DFT results

formula  space group  experiment  functional  cell parameter a [angstrom]
ZrTe3O8  Ia-3  a = 11.308 Å (293 K, diffraction)  HSE06  11.469
L12 Pd3Sn  Pm-3m  a = 3.97 Å (cubic (fcc))  MS2  3.989